| crystal | symmetry | case | theory | V/N [Å³ per atom] | experiment |
|---|---|---|---|---|---|
| InGaAsSb | R3m | - | PBEsol | 28.4 | - |
| rhombohedral Li₂TaNbO₆ | R3̄ | - | PBEsol | 10.6 | - |
| zinc-blende GaAs | - | - | optB88-vdW | 23.6 | volume 22.59 Å³/atom (diffraction) |
| tetragonal Ti₂Ru₄NiAl₃ | P4mm | - | PBEsol | 13.4 | - |
| tetragonal LiYZn₆P₅ | I4mm | pressure: 0.5 GPa | PBE+D3(BJ) | 17.1 | - |
| Co3Pd5Ni2 | P3m1 | +3% uniaxial strain along [11-20] | SevenNet-l3i5 (machine-learned potential) | 13.5 | - |
| tetragonal Sr₂TiSnO₆ | P4/mmm | pressure: 4 GPa | rigid-ion Morse (force field) | 12.5 | - |
| cubic Cr₃Ge | Pm3̄n | under uniaxial strain of -3% in the [110] direction | PET-OMAD-S (machine-learned potential) | 11.4 | - |
| orthorhombic FePdPt₂ | Pmmm | - | MACE-MPA-0 (machine-learned potential) | 14.9 | - |
| Nb₄AlC₃ MAX phase | - | under uniaxial strain of -0.75% in the [11̄00] direction | PBEsol | 12.7 | - |
| monoclinic Na₂Be₂O₃ | P2₁/c | - | CHGNet 0.3.0 (machine-learned potential) | 9.2 | - |
| Sr2TiNbO6 | I4/m | +3% biaxial strain in the (001) plane | PBEsol | 12.9 | - |
| zinc-blende BP | F4̄3m | - | GFN1-xTB (tight binding) | 12.0 | volume 11.77 Å³/atom (diffraction) |
| K2SnGeCl6 | Pm | - | PBEsol | 29.4 | - |
| ScInGa2O6 | R3 | +3% biaxial strain in the (0001) plane | PBE | 11.7 | - |
| hexagonal Pd₄GeSn | P6̄m2 | - | PBE | 16.6 | - |
| SnO2 | P42/nmc | - | revPBE | 12.2 | SnO2 (P42/mnm): volume 11.91 Å³/atom (diffraction) |
| clausthalite (PbSe) | - | pressure: 1 GPa | r2SCAN | 28.9 | PbSe (Fm-3m) at ambient pressure: volume 28.45 Å³/atom (120 K, diffraction) |
| hexagonal HfRuP | - | - | PBEsol | 14.7 | - |
| Al2W3 | C2/m | - | AM05 | 15.3 | - |
| rhombohedral Rb₅MnGe₈ | R3̄m | - | PBE | 33.6 | - |
| tetradymite-type Sb₂SeTe₂ | - | (0001)-plane biaxial strain: +2.25% | rVV10 | 32.7 | unstrained Sb2SeTe2 (R-3m): volume 30.32 Å³/atom (302 K, diffraction) |
| simple cubic Sb | - | - | PET-OMat-S (machine-learned potential) | 29.6 | volume 31.55 Å³/atom (diffraction) |
| cotunnite-type CaH₂ | Pnma | - | CHGNet 0.3.0 (machine-learned potential) | 11.8 | volume 11.98 Å³/atom (diffraction) |